Simulation summary

Crystal  Symmetry  Case  Theory  Remark  Result  experimental value
rhombohedral Mg₂O₆SnTi  R3  -  PBEsol  -  CBM effective mass 0.76 mₑ  -
trigonal CoNiPt  P3m1  -  PBEsol  without LO-TO splitting  highest optical phonon frequency at Γ 282 cm^-1  -
orthorhombic Al₃AsP₂  Imm2  -  PBEsol  -  calculated minimum direct band gap 1.450 eV  -
cubic InLa₃  Fm3̄m  -  PBE  doubtful: the cell is unstable against strain in DFT  elastic modulus C11 22.51 GPa; elastic modulus C12 41.61 GPa; elastic modulus C44 22.72 GPa  -
trigonal AuGe₂SbTe₅  P3m1  (112̄0) slab, 8.5 Å thick film  LDA  -  work function φ 4.79 eV  -
rhombohedral GaInO₆Sc₂  R3  -  PBEsol  -  mean electronic dielectric constant ε∞ 4.769; long-wavelength index of refraction (isotropic average) 2.184; birefringence Δn (ne − no) -0.058  -
cubic F₆Rb₂Si  Fm3̄m  (110) slab, 9.2 Å thick film  r2SCAN  -  calculated E_gap 7.63 eV  -
In2GaAl2P5  Cm  (010) surface, 7.9 Å film  PET-OMat-S (machine-learned potential)  -  surface formation energy 0.70 J/m2  -
orthorhombic O₅Ta₂  Cmmm  (010) slab, 12.9 Å thick film  LDA  -  average distance from each atom to its closest neighbor 1.920 angstrom; slab thickness between the outermost nuclei 10.94 angstrom; minimum interatomic distance 1.872 angstrom  -
KMgP  P4/nmm  Ba substituting for K, 1 in 8  PBEsol  doubtful  total spin moment ms of the cell 0.246 μ_B; largest local magnetic moment (spin contribution) 0.012 μ_B  -
MoSe2  P63/mmc  Fe substituting for Mo, under -2% of biaxial strain in the (0001) plane, 1 in 8  optB86b-vdW+U  -  total spin moment ms of the cell 2.001 μ_B; largest local magnetic moment (spin contribution) 3.019 μ_B  -
tetragonal HfN₂Zr  P4/mmm  (110) slab, 6.8 Å thick film  PBE  -  surface formation energy 1.40 J/m2  -
hexagonal B₂LaRu₃  P6/mmm  -  PBE  -  a 5.603 angstrom; c-axis lattice parameter 3.027 angstrom  a = 5.605, c = 3.006 Å (diffraction)
monoclinic Ga₂In₃P₅  Cm  magnesium replacing indium (Mg_In) (site 2 of 3), 1/9 substitution  PBE  -  a 7.057 angstrom; b-axis lattice constant 4.077 angstrom; c-axis lattice parameter 16.88 angstrom; mean distance between the dopant and its 4 nearest neighbours 2.507 angstrom; ΔV/V (per-atom volumes) -0.670 %  -
tetragonal Ni₂Pt  I4/mmm  (110) slab, 9.3 Å thick film  PBEsol  -  work function φ 5.32 eV  -
monoclinic CdCl₆Ti  C2  sheet, 1L nanosheet  LDA  -  ionization potential 7.96 eV  -
Al₃Zr  -  (100) film, ~8 Å thick, outermost Al replaced by Ir  PBE  -  work function φ 4.15 eV  -
tetragonal LiPt₆Zr  P4/mmm  -  PBE  -  mean density of states in a window of roughly ±0.4 eV centred on EF 0.720 states/eV per atom  -
wurtzite-derived N₂SiZn  -  (100) slab, 7.9 Å thick film  MACE-MPA-0 (machine-learned potential)  -  surface formation energy 1.86 J/m2  -
tetragonal Cd₄HgS₅  I4̄m2  (100) slab, 8.4 Å thick film  LAK  -  ionization potential 6.24 eV  -
monoclinic GeSi  Pm  gallium replacing silicon (Ga_Si) (site 3 of 6), 1/12 substitution  PBE  doubtful  energy of substitution 0.51 eV  -
spinel MgRh2O4  Fd-3m  Au substituting for Mg, 1 in 8  r2SCAN  -  largest local magnetic moment (spin contribution) 0.098 μ_B  -
diamond cubic Si  -  (311) slab, d_slab = 9.8 Å, hydrogen termination  PBEsol  -  nucleus-to-nucleus film thickness excluding hydrogen atoms 8.546 angstrom; closest contact distance among atoms other than hydrogen 2.342 angstrom  -
Cd2SSe  R3m  Al substituting for Cd (next to 1 S and 3 Se), under -3% of biaxial strain in the (0001) plane ({111} on the underlying cubic axes), 1 in 14  PBEsol  -  energy of substitution -0.13 eV  -